Calculated properties

According to r2SCAN+rVV10, aluminium orthovanadate [P3121, #152] has a shear modulus of 17 GPa and a Young's modulus of 40 GPa.

At the r2SCAN level, Mn3B [I-4, #82] shows a shear modulus of 117 GPa and a Young's modulus of 272 GPa.

According to r2SCAN, Y2BeO4 [Fddd, #70] has a shear modulus of 59 GPa and a Young's modulus of 157 GPa.

At the r2SCAN+U level, ScCrO4 [I41/amd, #141] shows a shear modulus of 50 GPa and a Young's modulus of 137 GPa.

According to r2SCAN+rVV10, CaHg3As6O18Br2 [P1] has a shear modulus of 30 GPa and a Young's modulus of 75 GPa.

According to r2SCAN+U, CoSnO3 [R3c] has a shear modulus of 85 GPa and a Young's modulus of 222 GPa.

At the r2SCAN level, Rh2FeAl [P4/mmm] shows a shear modulus of 102 GPa and a Young's modulus of 264 GPa.

According to r2SCAN, aluminium orthoborate [C2/m, #12] has a shear modulus of 188 GPa and a Young's modulus of 453 GPa.

According to r2SCAN, V3Mn2Co [P-3m1, #164] has a shear modulus of 115 GPa and a Young's modulus of 269 GPa.

According to r2SCAN, Mn2BeAs2 [P42/nmc, #137] has a shear modulus of 42 GPa and a Young's modulus of 105 GPa.

According to r2SCAN+rVV10, Cd2O(OH)F [C2/m] has a shear modulus of 22 GPa and a Young's modulus of 60 GPa.

According to r2SCAN, LuRu [Pm-3m, #221] has a shear modulus of 57 GPa and a Young's modulus of 149 GPa.

According to r2SCAN, Ti4GeSi7 [P-1, #2] has a shear modulus of 111 GPa and a Young's modulus of 259 GPa.

According to r2SCAN, TiFe2 [I4/mmm, #139] has a shear modulus of 42 GPa and a Young's modulus of 114 GPa.

According to r2SCAN+U+rVV10, Ba8MgCdSc2Ru2Mo2O24 [Pmm2] has a shear modulus of 87 GPa and a Young's modulus of 218 GPa.

According to r2SCAN, Mn3N [P-4m2, #115] has a shear modulus of 28 GPa and a Young's modulus of 75 GPa.

At the r2SCAN level, PdVSe4 [P-3m1, #164] shows a shear modulus of 18 GPa and a Young's modulus of 46 GPa.

According to r2SCAN, Nb5VS8 [Pbam] has a shear modulus of 79 GPa and a Young's modulus of 191 GPa.

At the r2SCAN+U level, KLaV2O6 [C2] shows a shear modulus of 95 GPa and a Young's modulus of 242 GPa.

At the r2SCAN level, Fe2Co3In [P-3m1, #164] shows a shear modulus of 92 GPa and a Young's modulus of 236 GPa.

In experiments on CuO (C2/c), the shear modulus is 47 GPa (polycrystal, measured elastic data extrapolated to full density) and the Young's modulus is 125 GPa (polycrystal, measured elastic data extrapolated to full density). According to r2SCAN+U, CuO [R-3c] has a shear modulus of 36 GPa and a Young's modulus of 99 GPa.

At the r2SCAN+U level, TiV2O4 [Fd-3m] shows a shear modulus of 68 GPa and a Young's modulus of 181 GPa.

According to PBEsol, praseodymium(III) hydride [C2/m, #12] has a shear modulus of 49 GPa and a Young's modulus of 125 GPa.

According to r2SCAN, ZrMoMn [Imma, #74] has a shear modulus of 66 GPa and a Young's modulus of 172 GPa.

At the r2SCAN+U level, CuBO3 [R-3c, #167] shows a shear modulus of 104 GPa and a Young's modulus of 262 GPa.

At the r2SCAN+D4 level, Y2Sb6Si2B9N9Te6 [P3, #143] shows a shear modulus of 26 GPa and a Young's modulus of 65 GPa.

At the r2SCAN+D4 level, Ti2V [P-3m1] shows a shear modulus of 40 GPa and a Young's modulus of 107 GPa.

At the r2SCAN level, Ru3Rh [I4/mmm, #139] shows a shear modulus of 205 GPa and a Young's modulus of 508 GPa.

At the r2SCAN level, Y3Ni2Al3O12 [R-3] shows a shear modulus of 79 GPa and a Young's modulus of 206 GPa.

At the r2SCAN level, MgNi4Al6SiO16 [I-42d, #122] shows a shear modulus of 112 GPa and a Young's modulus of 286 GPa.

According to r2SCAN+U, BiFe2SbO6 [Cmc21, #36] has a shear modulus of 33 GPa and a Young's modulus of 82 GPa.

At the r2SCAN+rVV10 level, MgTe [Pm-3n] shows a shear modulus of 7 GPa and a Young's modulus of 19 GPa.